Simulation summary

rhombohedral BaPbF2Br2 in R-3m; SevenNet-0 (machine-learned potential); E_f: -2.17 eV per atom
hexagonal tungsten carbide; DFT-PBEsol; ρ0λ within the basal plane: 23.85 10⁻¹⁶ Ω m²; c-axis resistivity–mean free path product: 28.19 10⁻¹⁶ Ω m²; Poisson's ratio (Hill): 0.209; isotropic aggregate VP: 7.141 km s⁻¹; transverse elastic wave velocity in the polycrystal: 4.329 km s⁻¹; Debye temperature from elastic constants: 654.2 K; vs experiment: Poisson's ratio 0.194, longitudinal speed of sound 6.89 km/s (ultrasonic), transverse speed of sound 4.3 km/s (ceramic, hot-pressed, 2.8 wt% W2C, about 1% porosity), Debye temperature 617 K (from elastic constants, per gram-atom of alloy)
cubic Al4SbAs3 in P-43m, cell parameters taken from Ga4SbAs3; DFT-PBE; incompressibility: 59 GPa
antifluorite Mg2Ge in Fm-3m; DFT-r2SCAN; hole eff. mass (directional harmonic avg.): 0.201 m_e; melting point: 1468 K; vs experiment: hole mass 0.31 m_e (CaF2 type, two degenerate upper valence bands, single value), melting point 1390 K (handbook value)